SnCdSe2 (space group P63mc) (on the lattice of SnZnSe2) was studied in rVV10 (remark: without LO-TO splitting), where its highest zone-center phonon frequency equals 211 cm-1.

Within r2SCAN, CaMgSi$_2$Ge (space group Pm) is found to have a density of 2.768 g/cm³, a mean distance to the nearest neighbour of 2.569 Å, a lattice constant a of 6.744 Å, a lattice constant b of 4.197 Å, a lattice constant c of 8.191 Å and a β of the conventional cell of 90.51 °.

YScAu$_4$ (space group C2/m) was studied in SG4, where its volume equals 19 Å³/atom.

Within HSE06+BSE, BaSrH$_3$I (space group C2/m) is found to have a refractive index at 589 nm with excitons of 2.334.

hexagonal LiO (space group P6$_3$/mmc) (shear strain of +1.5% between the [0001] and [11$\bar{2}$0] directions) was studied in HSE06, where its calculated smallest direct gap equals 4.334 eV. When unstrained LiO (P63/mmc) is measured, the optical gap is 3.0 eV (powder, 295 K, UV/Vis diffuse reflectance).

NiPt2 (space group I4/mmm) was studied in PBEsol, where its net magnetic moment equals 0.5 μB/atom.

Within PBEsol, Ti$_2$Ru (space group P4/mmm) is found to have a phonon-limited resistivity at 300 K of 39 μΩ cm.

Within PET-MAD-S 1.6 (machine-learned potential), Al$_3$Zn$_5$P$_4$ (space group Cm) (remark: doubtful: it relaxed to a cell whose proportions differ from the given one's by over 8%) is found to have a shear modulus (Hill average) of 23.99 GPa, a Young's modulus (Hill average) of 64.65 GPa, a highest zone-centre vibration of the computed cell of 434.9 cm⁻¹, an energy of mixing from Al2P and Zn2P in the P-3m1 structure of -1.922 meV/atom, a Poisson's ratio (Hill average) of 0.348 and a longitudinal speed of sound in a polycrystal of 4.795 km/s.